Ni3Pt2Co3 (Pm), uniaxial [010] strain of +4.5%
functional: revPBE
theoretical band gap: 0.00 eV

beta-Si3N4 (P63/m), -1.2% biaxial strain in the (0001) plane
functional: MACE-MPA-0+D3(BJ) (machine-learned potential)
energy relative to the unstrained cell: 5.172 meV/atom
mean in-plane stress, positive in tension: -6.684 GPa

MnRb2Te2 (Ibam), under 2 GPa pressure
functional: PBEsol
volume: 35.1 Å³/atom
experiment: MnRb2Te2 (Ibam) at ambient pressure: volume = 39.08 Å³/atom (diffraction)

MgGeCSe (R3m)
functional: PBEsol
energy of formation: 0.33 eV/atom